First-principles data

[SOGGA] B-type Y2O3: calculated band gap = 3.97 eV; vs observed: Y2O3 (Ia-3): band gap 5.6 eV (approximate)
[DFT-HSE06] Ba3NBi (space group P63/mmc), on the lattice of Ba3NSb: calculated band gap = 1.44 eV
[GW (G0W0@r2SCAN)] Na4Au2PSb (space group Amm2): calculated band gap = 0.77 eV
[DFT-HSE06] Rb3TeF (space group Pm-3m, cubic), +3% biaxial strain in the (001) plane: calculated band gap = 2.69 eV
[HISS] half-Heusler MgCuSb (space group F-43m, cubic), on the lattice of MgRhSb: calculated band gap = 0.00 eV
[PBEsol+DMFT] D019 Mn3Ge, +0.8% biaxial strain in the (0001) plane: calculated band gap = 0.00 eV; vs observed: unstrained Mn3Ge (phase not stated): band gap 0 eV (a metal, no gap)
[HISS] HfV2Si6 (space group C222, orthorhombic): calculated band gap = 0.00 eV
[DFT-r2SCAN] Na2GaF5 (space group P4/mmm, tetragonal): calculated band gap = 6.10 eV
[DFT-HSE06] LiTiPdGa (space group F-43m, cubic): calculated band gap = 1.14 eV
[DFT (LDA)] SrCuO2 (space group Cmcm, orthorhombic) (remark: doubtful: a missing or small moment may come from starting with too little spin, or none): calculated band gap = 0.00 eV; vs observed: optical gap 1.42 eV (roughly, for light polarised along the Cu–O chains, at 300 K, by optical absorption and photoreflectance, on a single crystal)
[DFT-HSE06] Nb5Ru (space group P4/mmm, tetragonal), -0.8% uniaxial strain along [100]: calculated band gap = 0.00 eV
[DD-r2SCANH] Bi2Se2IBr (space group Pm, monoclinic): calculated band gap = 2.18 eV
[r2SCAN+D3(BJ)-ATM] KScSe2 (space group R-3m), on the lattice of KScS2: calculated band gap = 1.41 eV
[DFT-r2SCAN] SiO2 (space group C2221): calculated band gap = 6.33 eV; vs observed: SiO2 (phase not stated): band gap 9.0 eV (300 K)
[r2SCAN+SOC] Mg2Ir2Al (space group Immm): calculated band gap = 0.00 eV
[DFT-PBEsol] BaSr4 (space group R-3m, rhombohedral): calculated band gap = 0.00 eV
[MS-B86bl] Sr8PtAu (space group C2/m): calculated band gap = 0.00 eV
[DFT (LDA)] HfSiO4 (space group P-421m, tetragonal): calculated band gap = 2.95 eV; vs observed: HfSiO4 (amorphous): band gap 6.0 eV
[DFT-HSE06] InAl2B2N5 (space group Imm2, orthorhombic), +1.5% uniaxial strain along [001]: calculated band gap = 3.25 eV
[LDA (VWN)] Co4Al3Si (space group Im-3m, cubic): calculated band gap = 0.00 eV
[HISS] Cs2Cd2SnTe4 (space group C2/m, monoclinic): calculated band gap = 1.66 eV
[DFT-PBEsol] RuRh (space group P4/mmm, tetragonal): calculated band gap = 0.00 eV
[GW (G0W0@HSE06)] Rb2BiIO6 (space group Fm-3m, cubic): calculated band gap = 3.05 eV
[DFT-HSE06] RhAgCu2 (space group Pmm2, orthorhombic): calculated band gap = 0.00 eV
[r2SCAN+D3(BJ)-ATM] Mg2YLu2In (space group P3m1, trigonal): calculated band gap = 0.00 eV
[DFT-r2SCAN] Fr3TeSe (space group P-6, hexagonal): calculated band gap = 1.42 eV
[DFT-HSE06] W2ZnO4 (space group Fd-3m, cubic): calculated band gap = 0.00 eV
[GW (G0W0@PBE)] rock-salt PbSe (space group Fm-3m): calculated band gap = 0.57 eV; vs observed: band gap 0.28 eV (direct)
[revTPSS] SnGe (space group I212121): calculated band gap = 0.00 eV
[evGW0@r2SCAN] MgAl2O4 (space group Cmcm): calculated band gap = 8.65 eV
[DFT-HSE06] BaMgAgGe2 (space group I-4m2): calculated band gap = 0.00 eV
[WC] LuMoN3 (space group Ama2, orthorhombic): calculated band gap = 0.98 eV